- B1 LiCl: BEEF-vdW bulk modulus 32 GPa; vs measured: bulk modulus 29.8 GPa (rocksalt, 298 K, isothermal, from compiled compressibilities)
- Ba3Gd2P4S16 [#60]: PBE+D3 lattice constant a 18.983 Å, lattice constant b 10.212 Å, lattice constant c 12.570 Å; vs measured: a = 19.127, b = 10.28, c = 12.648 Å (293 K, diffraction, on the paper's own axes)